compound	symmetry	case	method	remark	result
Sc31PdAg32	Im-3m	-	PBEsol	-	bulk elastic modulus 93 GPa
Ba4Mg(CN2)4F2	I-4	(130) surface	r²SCAN	-	surface energy σ 0.47 J/m²
tetragonal NbTi2Ge2(201) surface	P4/mbm	slab: large	r²SCAN	-	hydrogen adsorption energy calculated with the r²SCAN functional -1.29 eV
NaBiO2	C2/c	neutral O vacancy	r²SCAN with the RPA's correction	-	O vacancy formation energy with RPA correction 3.54 eV
As16S17	P2	-	r²SCAN+rVV10	-	ρ 3.37 g/cm3; E_compound − E_competing phases 26 meV atom⁻¹; crystal binding energy relative to isolated atoms 3.21 eV atom⁻¹
Nb3Se2	I4/mmm	-	optB86b-vdW	-	sliding energy barrier 5.25 meV/Å^2; energy barrier for interlayer sliding at the more resistant gap if two exist 5.25 meV/Å^2
Bi8HgGe7Se20	P3m1	-	LDA	without spin-orbit coupling	calculated bandgap 0.24 eV
Zr3Mn8Al	P3m1	-	r²SCAN	-	highest magnetic moment on any atom 3.24 μ_B; magnetization 0.00 T; abs((N_↑ − N_↓)/(N_↑ + N_↓)) at E_F 0.00 %; energy of the lowest non-ferromagnetic order relative to the ferromagnetic state -185 meV per magnetic atom
rhombohedral Y5N	R-3m	-	r²SCAN	-	ρ 4.67 g/cm3; E_compound − E_competing phases 69 meV atom⁻¹; crystal binding energy relative to isolated atoms 4.82 eV atom⁻¹; DOS at E_F 0.70 per eV per atom
monoclinic In15Cd8CuBr32(22-1) surface	Cm	-	r²SCAN	-	surface energy σ 0.13 J/m²
pyrochlore Mn2Ho2O7	-	-	r²SCAN+rVV10	-	conduction-band effective mass 1.11 m0
monoclinic YNaP2O7	P2_1/m	-	an estimate of Ce³⁺'s light (r²SCAN+U ΔSCF and a learned potential's force constants)	in a strongly distorted host	predicted Stokes shift ΔS of the Ce³⁺ activator 0.19 eV; estimated PL linewidth of each Ce(III) doublet component at T = 300 K 186 meV